[PBEsol] CaLa2FeO6 (space group R-3), +0.5% uniaxial strain along [0001]: a-axis lattice constant = 5.757 angstrom, c lattice constant = 13.29 angstrom, calculated density = 6.136 g/cm^3, nearest-neighbor distance averaged over all atoms = 2.025 angstrom, minimum first-shell coordination distance d_min of Fe = 1.891 angstrom, longest Fe bond length in the first coordination shell = 1.891 angstrom
[PBE+D3(BJ)] TiZrN₂I₂ (space group Pmm2), -0.8% strain applied along the [100] axis: a-axis lattice constant = 3.596 angstrom, cell parameter along the b axis = 4.018 angstrom, c lattice constant = 9.143 angstrom, calculated density = 5.290 g/cm^3, nearest-neighbor distance averaged over all atoms = 2.332 angstrom, minimum first-shell coordination distance d_min of I = 2.821 angstrom
[LDA] Ge₃C (space group P3m1): a-axis lattice constant = 3.576 angstrom, c lattice constant = 11.98 angstrom, calculated density = 5.755 g/cm^3, nearest-neighbor distance averaged over all atoms = 2.122 angstrom, minimum first-shell coordination distance d_min of C = 1.970 angstrom, longest C bond length in the first coordination shell = 2.144 angstrom
[PBE] Pt₃CoFe₄ (space group I4/mmm), +1.2% biaxial strain parallel to (001): a-axis lattice constant = 3.857 angstrom, c lattice constant = 14.53 angstrom, calculated density = 13.34 g/cm^3, nearest-neighbor distance averaged over all atoms = 2.626 angstrom, minimum first-shell coordination distance d_min of Co = 2.604 angstrom, longest Co bond length in the first coordination shell = 2.727 angstrom
[r²SCAN] hcp In (space group P6₃/mmc): a-axis lattice constant = 3.378 angstrom, c lattice constant = 5.371 angstrom, calculated density = 7.185 g/cm^3, nearest-neighbor distance averaged over all atoms = 3.319 angstrom; vs experiment: In (A6, I4/mmm): density = 7.31 g/cm³ (298 K)
[PBEsol] Ni₇Co₂Fe₃ (space group P-4m2), +2.4% biaxial strain parallel to (001): a-axis lattice constant = 3.585 angstrom, c lattice constant = 10.06 angstrom, calculated density = 8.944 g/cm^3, nearest-neighbor distance averaged over all atoms = 2.446 angstrom, minimum first-shell coordination distance d_min of Co = 2.440 angstrom, longest Co bond length in the first coordination shell = 2.535 angstrom
[PBE+U] Eu2AuIn3 (space group Cmcm): a-axis lattice constant = 9.940 angstrom, cell parameter along the b axis = 17.19 angstrom, c lattice constant = 7.958 angstrom
[PBEsol] Sn₄S₃Se (space group Cmmm), +0.75% biaxial strain parallel to (001): a-axis lattice constant = 8.251 angstrom, cell parameter along the b axis = 11.68 angstrom, c lattice constant = 4.076 angstrom, calculated density = 5.497 g/cm^3, nearest-neighbor distance averaged over all atoms = 2.885 angstrom, minimum first-shell coordination distance d_min of S = 2.858 angstrom
[PBEsol] TaZrSi₂ (space group P2₁/m), -1.6% strain applied along the [001] axis: a-axis lattice constant = 5.145 angstrom, cell parameter along the b axis = 3.792 angstrom, c lattice constant = 6.547 angstrom, calculated density = 8.540 g/cm^3, nearest-neighbor distance averaged over all atoms = 2.540 angstrom, minimum first-shell coordination distance d_min of Ta = 2.622 angstrom
[PBEsol] ScYN₂ (space group P4/mmm): a-axis lattice constant = 3.315 angstrom, c lattice constant = 4.675 angstrom, calculated density = 5.233 g/cm^3, nearest-neighbor distance averaged over all atoms = 2.337 angstrom
[r²SCAN] AlIn₂As₃ (space group I-4m2), -2% strain applied along the [110] axis: a-axis lattice constant = 4.186 angstrom, c lattice constant = 18.02 angstrom, calculated density = 5.067 g/cm^3, nearest-neighbor distance averaged over all atoms = 2.551 angstrom, minimum first-shell coordination distance d_min of Al = 2.483 angstrom, longest Al bond length in the first coordination shell = 2.483 angstrom
[PBEsol] La2FeCoSi2 (space group P-4m2), -1.5% biaxial strain in the (001) plane: a-axis lattice constant = 3.924 angstrom, c lattice constant = 7.341 angstrom, calculated density = 6.591 g/cm^3, nearest-neighbor distance averaged over all atoms = 2.519 angstrom, minimum first-shell coordination distance d_min of Fe = 2.275 angstrom, longest Fe bond length in the first coordination shell = 2.275 angstrom
[LDA] B₂TaNbO₈ (space group I-4m2): a-axis lattice constant = 6.175 angstrom, c lattice constant = 5.457 angstrom, calculated density = 6.759 g/cm^3, nearest-neighbor distance averaged over all atoms = 1.555 angstrom
[PBE] In₂CdSe₂Te₂ (space group C2), -3% strain applied along the [100] axis: a-axis lattice constant = 8.394 angstrom, cell parameter along the b axis = 12.35 angstrom, c lattice constant = 6.112 angstrom, calculated density = 5.411 g/cm^3, nearest-neighbor distance averaged over all atoms = 2.698 angstrom, minimum first-shell coordination distance d_min of Te = 2.812 angstrom
[PBE+D3(BJ)] In₂SeS (space group Pm): a-axis lattice constant = 6.851 angstrom, cell parameter along the b axis = 3.959 angstrom, c lattice constant = 16.53 angstrom, calculated density = 5.093 g/cm^3, nearest-neighbor distance averaged over all atoms = 2.583 angstrom, lattice parameter β (conventional cell) = 97.66 °
[rev-vdW-DF2] CuGeSb₂Te₅ (space group P3m1), -1.5% strain applied along the [1-100] axis: a-axis lattice constant = 4.152 angstrom, c lattice constant = 16.75 angstrom, calculated density = 6.686 g/cm^3, nearest-neighbor distance averaged over all atoms = 2.886 angstrom, minimum first-shell coordination distance d_min of Ge = 2.925 angstrom, longest Ge bond length in the first coordination shell = 3.000 angstrom
[PBE+U] Ba2VOsO6 (space group P-3m1): a-axis lattice constant = 5.778 angstrom, c lattice constant = 14.23 angstrom
[PBE] BiLi₂AsF₁₂ (space group P-1), -1% strain applied along the [001] axis: a-axis lattice constant = 5.274 angstrom, cell parameter along the b axis = 5.504 angstrom, c lattice constant = 9.066 angstrom, calculated density = 3.966 g/cm^3, nearest-neighbor distance averaged over all atoms = 1.915 angstrom, minimum first-shell coordination distance d_min of Li = 2.011 angstrom
[PBEsol] MgGeN₂ (space group P3m1), -2% biaxial strain parallel to (0001): a-axis lattice constant = 3.145 angstrom, c lattice constant = 5.420 angstrom, calculated density = 4.469 g/cm^3, nearest-neighbor distance averaged over all atoms = 1.860 angstrom, minimum first-shell coordination distance d_min of Ge = 1.752 angstrom, longest Ge bond length in the first coordination shell = 1.971 angstrom; vs experiment: unstrained MgGeN2 (Pna21): density = 4.41 g/cm³ (X-ray density, X-ray powder diffraction)
[PBEsol] AlLa₂As₃ (space group P-6m2): a-axis lattice constant = 4.080 angstrom, c lattice constant = 10.57 angstrom, calculated density = 5.771 g/cm^3, nearest-neighbor distance averaged over all atoms = 2.903 angstrom, minimum first-shell coordination distance d_min of La = 3.009 angstrom, longest La bond length in the first coordination shell = 3.361 angstrom
[PBE] MoW₃C₄ (space group Amm2), +2.25% strain applied along the [100] axis: a-axis lattice constant = 2.988 angstrom, cell parameter along the b axis = 5.667 angstrom, c lattice constant = 10.05 angstrom, calculated density = 13.58 g/cm^3, nearest-neighbor distance averaged over all atoms = 2.200 angstrom, minimum first-shell coordination distance d_min of W = 2.195 angstrom
[r²SCAN] VZrC₂ (space group C2/m), +1.6% strain applied along the [100] axis: a-axis lattice constant = 10.58 angstrom, cell parameter along the b axis = 3.138 angstrom, c lattice constant = 5.404 angstrom, calculated density = 6.233 g/cm^3, nearest-neighbor distance averaged over all atoms = 2.177 angstrom, longest C bond length in the first coordination shell = 2.335 angstrom
[PBEsol] AlBP2 (space group P3m1): a-axis lattice constant = 3.488 angstrom, c lattice constant = 5.993 angstrom, calculated density = 2.623 g/cm^3, nearest-neighbor distance averaged over all atoms = 2.080 angstrom
[PBEsol] sillimanite (Al₂SiO₅) (space group Pnma): a-axis lattice constant = 7.694 angstrom, cell parameter along the b axis = 5.790 angstrom, c lattice constant = 7.518 angstrom, calculated density = 3.214 g/cm^3, nearest-neighbor distance averaged over all atoms = 1.685 angstrom, minimum first-shell coordination distance d_min of O = 1.588 angstrom; vs experiment: a = 7.681, b = 5.777, c = 7.488 Å (298 K, diffraction, on the paper's own axes), density = 3.2 g/cm³ (sillimanite, specific gravity)
[PBEsol] Zn₄GeSiO₈ (space group I-4): a-axis lattice constant = 7.072 angstrom, c lattice constant = 6.534 angstrom, calculated density = 4.982 g/cm^3, nearest-neighbor distance averaged over all atoms = 1.776 angstrom
[PBE+U] melilite-type MgEu₂Si₂O₇: a-axis lattice constant = 8.092 angstrom, c lattice constant = 5.234 angstrom; vs experiment: a = 8.014, c = 5.171 Å (295 K, powder XRD)
[PBE] La3Re2O10 (space group C2/m), -2.25% biaxial strain in the (001) plane: a-axis lattice constant = 7.764 angstrom, cell parameter along the b axis = 7.692 angstrom, c lattice constant = 7.405 angstrom, calculated density = 7.811 g/cm^3, nearest-neighbor distance averaged over all atoms = 2.033 angstrom, minimum first-shell coordination distance d_min of O = 1.882 angstrom; vs experiment: La3Re2O10 (C2/m): a = 7.901, b = 7.866, c = 7.115 Å (structure determination, on the paper's own axes)
[PBE+D3(BJ)] BiNbSe4 (space group P-6m2): a-axis lattice constant = 3.565 angstrom, c lattice constant = 13.04 angstrom, calculated density = 7.145 g/cm^3, nearest-neighbor distance averaged over all atoms = 2.751 angstrom
[PBE] alpha-CdSO₄, -3% strain applied along the [001] axis: a-axis lattice constant = 6.668 angstrom, cell parameter along the b axis = 4.860 angstrom, c lattice constant = 4.740 angstrom, calculated density = 4.506 g/cm^3, nearest-neighbor distance averaged over all atoms = 1.621 angstrom, minimum first-shell coordination distance d_min of O = 1.484 angstrom; vs experiment: CdSO4 (Pmn21): a = 6.558, b = 4.698, c = 4.719 Å (diffraction, on the paper's own axes); unstrained CdSO4 (orthorhombic, Pmn21): density = 4.69 g/cm³ (298 K)
[PBEsol] InMn₂B₂ (space group Cmmm): a-axis lattice constant = 2.863 angstrom, cell parameter along the b axis = 12.41 angstrom, c lattice constant = 2.866 angstrom, calculated density = 8.030 g/cm^3, nearest-neighbor distance averaged over all atoms = 2.062 angstrom, minimum first-shell coordination distance d_min of In = 2.617 angstrom
[PBEsol] Zn₆CdMgO₈ (space group Cm), -0.5% biaxial strain parallel to (001): a-axis lattice constant = 10.48 angstrom, cell parameter along the b axis = 6.521 angstrom, c lattice constant = 7.741 angstrom, calculated density = 5.581 g/cm^3, nearest-neighbor distance averaged over all atoms = 1.975 angstrom, minimum first-shell coordination distance d_min of Cd = 2.140 angstrom
[PBEsol] Al₅InN₅Sb (space group P3m1): a-axis lattice constant = 3.167 angstrom, c lattice constant = 18.59 angstrom, calculated density = 4.540 g/cm^3, nearest-neighbor distance averaged over all atoms = 1.985 angstrom, minimum first-shell coordination distance d_min of Sb = 2.874 angstrom, longest Sb bond length in the first coordination shell = 3.439 angstrom